{"compound": "ordered Hf₀.₅Zr₀.₅O₂", "space_group": "Pc", "system": "under biaxial strain of -0.5% in the (010) plane", "method": "vdW-DF2", "volume [Å³ per atom]": 12.4}
{"compound": "silver selenide", "space_group": "Cmce", "method": "DFT-PBEsol", "volume [Å³ per atom]": 19.6, "expt.": "Ag2Se (P212121): volume = 19.80 Å³/atom (diffraction)"}
{"compound": "TaSbO5", "space_group": "Cmcm", "method": "DFT-PBE", "volume [Å³ per atom]": 18.6}
{"compound": "HfZrSnSe₆", "space_group": "P3m1", "system": "under biaxial strain of -1% in the (0001) plane", "method": "PBE+D3(BJ)", "volume [Å³ per atom]": 24.4}
{"compound": "La₂Rh₃Ni₂B₄", "space_group": "Fmmm", "method": "DFT-PBE", "volume [Å³ per atom]": 13.8}
{"compound": "hexagonal Laves phase TaCr₂", "method": "DFT (r2SCAN)", "volume [Å³ per atom]": 13.7, "expt.": "volume = 14.11 Å³/atom (diffraction)"}
{"compound": "4H-ZnS", "space_group": "P63mc", "system": "+3% biaxial strain in the (0001) plane", "method": "CHGNet 0.3.0+D3(BJ) (machine-learned potential)", "volume [Å³ per atom]": 20.2, "expt.": "unstrained ZnS (4-layer polytype, P63mc): volume = 19.81 Å³/atom (diffraction)"}
{"compound": "ordered Si₀.₅Ge₀.₅", "space_group": "R3m", "method": "Tersoff (force field)", "volume [Å³ per atom]": 21.3}
{"compound": "NiAs-type PtSn", "space_group": "P63/mmc", "system": "-1% uniaxial strain along [11-20]", "method": "MACE-MPA-0 (machine-learned potential)", "volume [Å³ per atom]": 20.9, "expt.": "unstrained PtSn (P63/mmc): volume = 19.91 Å³/atom (diffraction)"}
{"compound": "silver", "method": "PET-OMat-S (machine-learned potential)", "volume [Å³ per atom]": 17.9, "expt.": "volume = 17.06 Å³/atom (diffraction)"}
{"compound": "ordered Ta₀.₄Nb₀.₆C", "space_group": "R3̄m", "system": "under biaxial strain of -0.5% in the (0001) plane", "method": "DFT-PBE", "volume [Å³ per atom]": 11.2}
{"compound": "Pd3Ru2PtSi3", "space_group": "Amm2", "system": "+1% biaxial strain in the (001) plane", "method": "MACE-MPA-0 (machine-learned potential)", "volume [Å³ per atom]": 14.3}
{"compound": "calcite-type iron carbonate", "method": "SevenNet-0 (machine-learned potential)", "volume [Å³ per atom]": 10.2, "expt.": "volume = 9.75 Å³/atom (diffraction)"}
{"compound": "SrZrO3", "space_group": "Imma", "method": "DFT-PBEsol", "volume [Å³ per atom]": 13.7, "expt.": "SrZrO3 (Pnma): volume = 13.79 Å³/atom (diffraction)"}
{"compound": "MgZn3O4", "space_group": "Pmm2", "system": "at 5 GPa", "method": "DFT-PBEsol", "volume [Å³ per atom]": 11.5}
{"compound": "ZrSnSe₂Te₂", "space_group": "P6̄m2", "system": "pressure: 3 GPa", "method": "PBE+D3(BJ)", "volume [Å³ per atom]": 25.1}
{"compound": "ordered Ga₀.₅Al₀.₅P", "space_group": "P3m1", "method": "PET-OMat-S (machine-learned potential)", "volume [Å³ per atom]": 20.9}
{"compound": "MoTi₃NbN₅", "space_group": "I4mm", "method": "DFT (r2SCAN)", "volume [Å³ per atom]": 9.9}
{"compound": "HfMoZrNbO₈", "space_group": "P2", "method": "DFT-PBEsol", "volume [Å³ per atom]": 13.4}
{"compound": "antifluorite Mg2Ge", "space_group": "Fm-3m", "method": "DFT-PBEsol", "volume [Å³ per atom]": 21.5}
{"compound": "technetium mononitride", "space_group": "P6₃/mmc", "method": "PET-MAD-S 1.6 (machine-learned potential)", "volume [Å³ per atom]": 9.6}
{"compound": "cubic barium titanate", "space_group": "Pm3̄m", "method": "DFT-PBE", "volume [Å³ per atom]": 13.2, "expt.": "volume = 12.87 Å³/atom (diffraction)"}
{"compound": "In₂GaN₂Sb", "space_group": "P3m1", "method": "WC", "volume [Å³ per atom]": 18.9}
{"compound": "LiNiAl2", "space_group": "Fm-3m", "method": "MACE-MPA-0 (machine-learned potential)", "volume [Å³ per atom]": 12.6}
{"compound": "BaCaW2O8", "space_group": "I-4", "system": "at 5 GPa", "method": "DFT-PBEsol", "volume [Å³ per atom]": 13.8}
{"compound": "Cu₂InGaSe₄", "space_group": "Aem2", "method": "DFT-PBE", "volume [Å³ per atom]": 24.2}
{"compound": "TiIrO4", "space_group": "Pmmm", "method": "DFT-PBE", "volume [Å³ per atom]": 10.9}
{"compound": "NiMoP2", "space_group": "P63/mmc", "system": "+1.2% uniaxial strain along [0001]", "method": "DFT-PBE", "volume [Å³ per atom]": 13.6}
{"compound": "Ag₂H₂OS", "space_group": "Pm", "method": "DFT-PBEsol", "volume [Å³ per atom]": 13.8}
{"compound": "TiYLu2O6", "space_group": "R32", "method": "DFT-PBEsol", "volume [Å³ per atom]": 13.2}
{"compound": "W₂TiMoSe₈", "space_group": "Pmm2", "method": "GFN1-xTB (tight binding)", "remark": "doubtful: it relaxed to a cell whose proportions differ from the given one's by over 8%", "volume [Å³ per atom]": 19.0}
{"compound": "ordered Mg₀.₇₅Zn₀.₂₅O", "space_group": "P4/mmm", "method": "PET-MAD-S 1.6 (machine-learned potential)", "volume [Å³ per atom]": 9.4}